Benchmark for Cs2RbYF6 (Fm-3m)

Volume. Calculations give 23.71 Å³/atom with SevenNet-0 (machine-learned potential), 23.59 Å³/atom with DFT-PBE, 20.69 Å³/atom with DFT (LDA), 22.48 Å³/atom with DFT (r2SCAN), 22.35 Å³/atom with PET-MAD-S 1.6 (machine-learned potential) and 23.03 Å³/atom with hybrid DFT (HSE06). Measurements give 22.29 Å³/atom (diffraction).

Lattice constant a. Calculations give 9.798 Å with DFT-PBE and 9.389 Å with DFT (LDA). In the lab it is 9.625 Å (diffraction).